Calculated properties

Task: estimate the MACE-MPA-0 (machine-learned potential) result for trigonal SnSi5C6 (space group P3m1, No. 156).
Answer: elastic stiffness c44 108.1 GPa, Hill-averaged Poisson ratio 0.227, Vickers hardness (empirical model) 20.04 GPa, polycrystalline longitudinal elastic wave velocity vl 9.680 km/s, polycrystalline transverse sound velocity 5.755 km/s and Debye characteristic temperature from elastic data 842.0 K

Task: estimate the DFT-HSE06 result for KScHf2O6 (space group Pmm2).
Answer: theoretical band gap 5.26 eV

Q: What does DFT-PBE give for monoclinic In2GaSb3 (space group Cc, No. 9) (+0.5% isotropic strain within the (010) plane)?
A: The ΔE vs. the undeformed cell is 0.360 meV per atom and the mean biaxial stress (tension positive) is 0.374 GPa.

Q: What does PET-OMat-S (machine-learned potential) give for CdMnSeTe (space group R-3m) (remark: doubtful: it relaxed to a cell whose proportions differ from the given one's by over 8%)?
A: The elastic stiffness c44 is 21.84 GPa.

Q: What does PET-OMAD-S (machine-learned potential) give for rhombohedral TiWCN (space group R3m, No. 160) (under an applied pressure of 12 GPa)?
A: The average volume per atom is 9.5 Å³ per atom.

Task: estimate the DFT-PBE result for orthorhombic LiLaPbP2 (space group Pmmm, No. 47) (-0.75% isotropic strain within the (001) plane).
Answer: lattice parameter a 4.054 Å, unit-cell edge length b 4.145 Å, c-axis length 6.535 Å, volumetric mass density 6.275 g/cm^3, average nearest-neighbor distance 2.699 Å and shortest bond length from Pb to its first coordination sphere 2.899 Å

Task: estimate the WC result for Au (space group Fm-3m).
Answer: average volume per atom 17.1 Å³ per atom
Experimentally, it has a volume of 16.96 Å³/atom (diffraction).

Task: estimate the DFT-PBE result for Pt3Zn3SnSb (space group Pmm2) (+1.5% biaxial strain in the (100) plane, other dimensions held).
Answer: average nearest-neighbor distance 2.694 Å, shortest bond length from Sb to its first coordination sphere 2.714 Å and distance from Sb to its farthest first-shell neighbor 3.122 Å